First-principles data

Within PBE+D3(BJ), a freestanding sheet of 1T-HfS₂ in P-3m1, trigonal (thickness of 3 layers) is found to have an ionization energy of 6.3 eV. the (11-20) rhombohedral AlZnScO₄ surface in R3m, rhombohedral (film thickness 8.0 Å) was studied in revPBE, where its calculated smallest direct gap equals 3.458 eV. In experiments on Co (hcp, P63/mmc), the work function is 5.1 eV ((0001) face, 300 K, photoemission). Within DFT (PBE), the (0001) dhcp Co surface (film thickness 4.0 Å) is found to have a work function of 5.0 eV. Within DFT (PBE), the (100) orthorhombic GaNi₂Sb surface in Pmn2₁, orthorhombic (film thickness 7.3 Å) is found to have a density of states within about 0.2 eV of the Fermi level of 0.745 states/eV per atom. Within DFT (LDA), substitutional bismuth on the tin site (Bi(Sn)) in a sheet of SnSe₂ (25% Bi substitution) is found to have a work function of 5.8 eV. Within PET-OMat-S (machine-learned potential), monoclinic GaIn₂AsP₂ in Cc, monoclinic is found to have an energy of formation of -0.3 eV/atom. Within DFT (PBE), cubic perovskite BaMoO3 in Pm-3m is found to have a density of states within about 0.4 eV of the Fermi level of 0.414 states/eV per atom. Within DFT (PBE), a neutral vacancy on the molybdenum sublattice (V(Mo)) in MAX-phase GaMo₂C (32-atom host supercell) is found to have a density of states within about 0.4 eV of the Fermi level of 0.531 states/eV per atom. Within DFT (PBEsol), substitutional oxygen on the nitrogen site (O(N)) (site 3 of 3) in trigonal Nb₂Hf₄CN₅ in P-3m1, trigonal (20% O substitution) is found to have a density of states within about 0.4 eV of the Fermi level of 0.288 states/eV per atom. Within WC, the (100) surface of CrTaO4 in Pmn21 (4.5 Å film) is found to have an ionization energy of 5.2 eV. Within DFT (PBEsol), monoclinic Cu₃Se₂ in Cm, monoclinic is found to have a lattice constant a of 8.838 Å, a lattice constant b of 8.838 Å and a lattice constant c of 4.342 Å. Within rev-vdW-DF2, Cl substituting for C (site 5 of 5) in Al4HfZrC5 in Cm (1 in 15) (remark: doubtful: it includes the strain energy of another functional's geometry) is found to have a substitution energy of -0.7 eV.